Calculated properties

r²SCAN+rVV10 run on AgSb7Te16F48 (#1) finished: atomic volume = 17.8 A^3/atom
r2SCAN meta-GGA run on ZrCl (#166), NSP calculation finished: atomic volume = 23.5 A^3/atom [lab value: ZrCl (R-3m): volume = 22.37 Å³/atom (diffraction)]
r2SCAN meta-GGA run on Os2Mn3Si3 (#193) finished: atomic volume = 13.8 A^3/atom
r2SCAN meta-GGA run on double perovskite ScCa2SbO6 finished: atomic volume = 12.2 A^3/atom
r2SCAN meta-GGA run on MnSmSbO (#129) finished: atomic volume = 20.3 A^3/atom
r2SCAN meta-GGA run on Zr2MoSi2 (P4/mbm) finished: atomic volume = 17.1 A^3/atom
r2SCAN meta-GGA run on CsCl-type TlLa (#221) finished: atomic volume = 31.5 A^3/atom [lab value: volume = 30.49 Å³/atom (diffraction)]
r²SCAN+rVV10 run on GeP4Se8 (F-43m) finished: atomic volume = 23.6 A^3/atom
r2SCAN meta-GGA run on Ni10SrP6 (#62) finished: atomic volume = 13.0 A^3/atom [lab value: volume = 13.30 Å³/atom (diffraction)]
r2SCAN meta-GGA run on CaAsI (#11) finished: atomic volume = 30.5 A^3/atom
r²SCAN+U run on orthorhombic perovskite FeTbO3 finished: atomic volume = 11.3 A^3/atom [lab value: volume = 11.39 Å³/atom (diffraction)]
HSE06 hybrid DFT run on spinel Fe2MnO4 (#227) finished: atomic volume = 11.0 A^3/atom [lab value: volume = 10.96 Å³/atom (diffraction)]
r2SCAN meta-GGA run on Ga3Au2Pd (#11) finished: atomic volume = 17.0 A^3/atom
HSEsol run on Ti7HfCa8Te8O48 (#149) finished: atomic volume = 12.6 A^3/atom
HSE06 hybrid DFT run on Ba2U2O7 (Imma) finished: atomic volume = 17.2 A^3/atom
r2SCAN meta-GGA run on Ni3Fe5 (#123) finished: atomic volume = 11.4 A^3/atom
r²SCAN+rVV10 run on Dy2O2S (#164) finished: atomic volume = 16.2 A^3/atom
r2SCAN meta-GGA run on NbZrO4 (#12) finished: atomic volume = 14.0 A^3/atom
r²SCAN+rVV10 run on AlInAg2Te2Se2 (#5) finished: atomic volume = 28.8 A^3/atom
r²SCAN0 run on SnPt7Pd8F48 (#148) finished: atomic volume = 13.2 A^3/atom
r2SCAN meta-GGA run on GaSi3C3N (#6) finished: atomic volume = 10.5 A^3/atom
HSE06 hybrid DFT run on Mg6TiO8 (Fm-3m) finished: atomic volume = 10.0 A^3/atom
r²SCAN+rVV10 run on Bi4GeSe7 (#164) finished: atomic volume = 27.9 A^3/atom
r2SCAN meta-GGA run on Al6GaIn17O36 (#1) finished: atomic volume = 11.7 A^3/atom